DFT results

In experiments on ThGeO4 (I41/amd), the refractive index is 1.954 (at 589 nm, along c, polarizing microscope). With r2SCAN shifted to the HSE06 gap, we obtain for ThGeO₄ (thorium orthogermanate) [I4₁/amd, no. 141] a static refractive index n(0) of 1.86, an optical dielectric constant of 3.47, a n(589 nm) of 1.89, an optical anisotropy Δn in the long-wavelength limit of 0.059, a 589 nm birefringence of 0.061 and a reciprocal dispersive power of 50.

With r2SCAN, we obtain for Nb6WFe [I4/mmm] an absolute local spin moment on Fe including SOC of 2.27 μB.

With r2SCAN, we obtain for ZrTi5Sn3 [P63/mcm] a density of states at the Fermi level of 0.099 per eV per atom.

Calculations on K₃CaMg₂H₉ [P3̄m1, no. 164] with r2SCAN yield a calculated band gap of 3.73 eV.

With r2SCAN, we obtain for MgAl₇ [Fm3̄m, no. 225] a position of the reflectivity dip of 700 nm and a reflectance at the local minimum of the reflection spectrum of 76 %.

With r2SCAN+rVV10, we obtain for C8H17N5O5Zn [C2] an electric field gradient V_zz at Zn of 2.91 ×10²¹ V/m², a Zn-site field-gradient asymmetry parameter of 0.95, an unsigned quadrupole coupling constant (QCC) of Zn of 8.58 MHz and a highest ν_NQR(Zn) of 2.29 MHz.

Calculations on Ca₈Ga₃ [P1̄, no. 2] with r2SCAN yield a minimum calcium–gallium bond distance d_min of 3.04 Å.

With r2SCAN+rVV10, we obtain for TlIrBr₆ [C2/m, no. 12] a 6s orbital population per Tl atom (occupied states) of 1.3, a VBM-referenced center of mass of the occupied Tl 6s partial DOS of -5.81 eV, a 6p orbital population per Tl atom (occupied states) of 1.3, a 5d orbital population per Ir atom (occupied states) of 7.6, a VBM-referenced center of mass of the occupied Ir 5d partial DOS of -2.45 eV and a 4p orbital population per Br atom (occupied states) of 5.2.

Calculations on HfRuGa₅ [P4/mmm, no. 123] with r2SCAN yield a L* (CIELAB colour) of 75, a CIELAB red-green coordinate a* of 3, a b* of 4 and a C*_ab of 5.

Calculations on Sr₂Mg₃Pt₂ [C2/m, no. 12] with r2SCAN yield a B_0 of 50 GPa.

Calculations on Sr₂SnS₃F₂ [Pnma, no. 62] with r2SCAN yield an electric field gradient V_zz at Sr of 2.93 ×10²¹ V/m², a Sr-site field-gradient asymmetry parameter of 0.11, an unsigned quadrupole coupling constant (QCC) of Sr of 21.6 MHz, a highest ν_NQR(Sr) of 3.60 MHz, an electric field gradient V_zz at Sn of -17.9 ×10²¹ V/m² and a Sn-site field-gradient asymmetry parameter of 0.30.

With r2SCAN, we obtain for ZrTiMn [Imma] an unscreened plasma frequency of 2.37 eV, an RMS Fermi velocity of 1.97 ×10⁵ m/s, a ρ_0 × λ of 20.4 ×10⁻¹⁶ Ω m², a lowest plasma frequency ω_p of 2.10 eV, a maximum plasma frequency of 2.68 eV and a ρ × λ (best axis) of 17.5 ×10⁻¹⁶ Ω m².

Calculations on MgNiPdO₄ [Imma, no. 74] with r2SCAN+U yield a 3d orbital population per Ni atom (occupied states) of 8.2, a VBM-referenced center of mass of the occupied Ni 3d partial DOS of -2.95 eV, a 4d orbital population per Pd atom (occupied states) of 7.9, a VBM-referenced center of mass of the occupied Pd 4d partial DOS of -4.79 eV, a 2p orbital population per O atom (occupied states) of 5.1 and a VBM-referenced center of mass of the occupied O 2p partial DOS of -4.03 eV.

Calculations on Ca₂AuGa₃Al₄ [P4̄m2, no. 115] with r2SCAN yield a real part of the dielectric function at 633 nm of 9.8 and an ε_2 at 633 nm of 24.

Calculations on NbRh₂Pt₆ [P4₂/mnm, no. 136] with r2SCAN yield a real part of the dielectric function at 633 nm of -7.5 and an ε_2 at 633 nm of 32.

Calculations on AgAuSb [F4̄3m, no. 216] with r2SCAN yield a mean Ag Bader volume of 20.0 Å³, a mean Au Bader volume of 22.5 Å³ and a mean Sb Bader volume of 25.7 Å³.